Nb₂PbO₆ [#146], (0001) biaxial strain, ε = +1.5% by RPBE (remark: doubtful) => CBM effective mass 4.25 m_0
Mg3Cd3P4 [P-42m] by PBEsol => CBM effective mass 0.07 m_0
CoNi7Al8 [Pmmm], -1% biaxial strain in the (001) plane by PBE => calculated electronic band gap 0.00 eV
Zn₃S₂Se [#119] by LAK => E_f -1.04 eV/atom
Al₆Cu₃Pt [#6], +2% [001] uniaxial strain, lateral dimensions fixed by PET-MAD-S 1.6 (machine-learned potential) => energy relative to the unstrained structure 3.932 meV atom⁻¹, uniaxial stress (tension positive) 4.144 GPa
Au4In7Sb [Amm2], at 3 GPa by PBEsol => lattice parameter a 4.588 Å, b-axis length 9.184 Å, lattice parameter c 12.92 Å, crystal density 10.45 g cm⁻³, nearest-neighbor distance averaged over all atoms 2.787 Å, d_min(Sb–first shell) 2.813 Å
Mn₄Zn₃BaO₁₂ [#204] by PBE+U => average volume per atom 10.6 Å^3/atom
TiSiO₄ [#216], at the lattice parameters of SnSiO₄ by rigid-ion Morse (force field) => Voigt–Reuss–Hill shear modulus 37.29 GPa, Hill Young's modulus EH 93.44 GPa, elastic modulus C11 94.20 GPa, elastic modulus C12 47.44 GPa, elastic modulus C44 51.00 GPa, Voigt-Reuss-Hill Poisson ratio ν_VRH 0.253
RbFeTe2 [C2/c], -1.5% biaxial strain in the (100) plane by PBE => average volume per atom 35.8 Å^3/atom
In₂Sc₄YN₇ [#8], uniaxial strain ε = +1.2% along [010] by PBEsol => longest In–neighbour distance in the first coordination sphere 2.385 Å, average transverse strain -0.251 %
SnGeSi₂O₈ [#1], uniaxial strain ε = -0.8% along [001] by PBE => average volume per atom 17.6 Å^3/atom
Sn₃S₅Se [#156], uniaxial strain ε = -1% along [112̄0] by PBE+D3(BJ) => calculated electronic band gap 0.67 eV
CuPt-ordered InGaP2 [R3m] by PET-OMAD-S (machine-learned potential) (remark: without LO-TO splitting) => maximum zone-center phonon frequency (no LO-TO splitting) 344 cm⁻¹; vs observed: InGaP2 (alloy, F-43m): highest zone-centre phonon = 372 cm⁻¹ (infrared transmission)
ZrCl₄ [#13] by LDA (remark: doubtful) => CBM effective mass 3.10 m_0
In₂B₂N₃P [#156] by PBE+D3(BJ) => E_f 0.29 eV/atom
CrAgO₂ [#10] by RPBE => mh* (harmonic average over directions) 2.677 m_0, maximum local spin moment 2.583 μB